1. simple cubic antimony, at 1 GPa: r2SCAN meta-GGA atomic volume 28.9 Å³/atom; vs experiment: Sb (Pm-3m) at ambient pressure: volume = 31.55 Å³/atom (diffraction)
2. manganese telluride (Cmcm, orthorhombic), -3% uniaxial strain along [010]: MACE-MPA-0 (machine-learned potential) (remark: doubtful: it relaxed to a cell whose proportions differ from the given one's by over 8%) atomic volume 23.8 Å³/atom; vs experiment: unstrained MnTe (P63/mmc): volume = 25.25 Å³/atom (diffraction)